First-principles data

As measured, CdSe (P63mc) has a volume of 28.05 Å³/atom (diffraction).
Q: What does PET-MAD-S 1.6 (machine-learned potential) give for zinc-blende CdSe (F-43m)?
A: The atomic volume is 29 Å³/atom.

Q: What does PET-OMAD-S (machine-learned potential) give for C40 MoSi$_2$ (+0.8% uniaxial strain along [1-100])?
A: The energy relative to the unstrained structure is 0.876 meV per atom and the σ (uniaxial, tension positive) is 2.608 GPa.